With MACE-MPA-0 (machine-learned potential), we obtain for Ba2PbSnO6 (P4/mmm) a lowest Γ-point phonon frequency excluding acoustic modes (imaginary reported as negative) of 69.22 cm⁻¹.
With PBE, we obtain for trigonal indium aluminum antimonide (In2AlSb3) (P3m1, No. 156) an average volume per atom of 34.6 Å^3/atom.
Calculations on WC-type niobium nitride (uniaxially strained by +2% along [1-100]) with PBEsol (remark: without LO-TO splitting) yield a highest-frequency Γ mode without LO–TO splitting of 539 cm⁻¹.
With r²SCAN, we obtain for Ta3ZrC4 (Cmmm) (on the lattice of Ta3TiC4) an electronic DOS in a window of about ±0.2 eV centered on the Fermi energy of 0.277 states/eV per atom.
Calculations on cubic potassium hexachloroniobate(V) (KNbCl6) (F-43m, No. 216) (+2.4% (001) biaxial strain) with LDA (remark: without LO-TO splitting) yield a highest-frequency Γ mode without LO–TO splitting of 378 cm⁻¹.
With PBEsol, we obtain for orthorhombic InGa2P2Sb (Imm2, No. 44) an electronic DOS in a window of about ±0.2 eV centered on the Fermi energy of 0.016 states/eV per atom.
Measurements on unstrained WSi2 (I4/mmm) find a volume of 13.48 Å³/atom (diffraction). Calculations on tetragonal tungsten disilicide (uniaxially strained by -0.75% along [100]) with PET-OMAD-S (machine-learned potential) yield an average volume per atom of 13.3 Å^3/atom.
Calculations on cubic strontium hafnium tin oxide (Sr2HfSnO6) (Fm-3m, No. 225) with r²SCAN yield an effective mass of electrons of 0.36 mₑ.
With PBEsol, we obtain for tetragonal Cd2SSe (P4/nmm, No. 129) (remark: doubtful) an electronic DOS in a window of about ±0.2 eV centered on the Fermi energy of 0.114 states/eV per atom.
With r²SCAN, we obtain for hexagonal ThPtPb intermetallic (P-62m, No. 189) (constrained to the ThCoPb lattice) an electronic DOS in a window of about ±0.2 eV centered on the Fermi energy of 0.788 states/eV per atom.
Calculations on rhombohedral gold antimonide (Au5Sb) (R32, No. 155) (-0.8% (0001) biaxial strain) with WC yield an electronic DOS in a window of about ±0.2 eV centered on the Fermi energy of 0.319 states/eV per atom.
In experiments on CsPbI3 (Pnma) at ambient pressure, the volume is 47.46 Å³/atom (295 K, diffraction). With LDA, we obtain for α-CsPbI3 (Pm-3m) (at 4 GPa) an average volume per atom of 40.5 Å^3/atom.
With PBE+D3(BJ), we obtain for trigonal indium scandium oxide (InScO3) (P3m1, No. 156) an average volume per atom of 13.0 Å^3/atom.
With PET-MAD-S 1.6 (machine-learned potential), we obtain for trigonal zinc mercury telluride (ZnHgTe2) (P3m1, No. 156) (constrained to the CdHgTe2 lattice) a B0 of 24 GPa.
Calculations on InGaAlP3 (P3m1) (on the lattice of InGaAlAs3) with PET-OMat-S (machine-learned potential) yield an isotropic shear modulus μ (Hill approximation) of 36.27 GPa, an E_VRH of 82.44 GPa, an elastic stiffness coefficient c11 of 88.47 GPa, an elastic stiffness coefficient c12 of 14.32 GPa, an elastic stiffness coefficient c13 of 8.90 GPa and an elastic stiffness coefficient c33 of 99.18 GPa.
Calculations on rock-salt ScBi (Fm-3m) with RPBE yield an electronic DOS in a window of about ±0.2 eV centered on the Fermi energy of 0.195 states/eV per atom and a Fermi velocity averaged over the Fermi surface of 5.851 10⁵ m/s.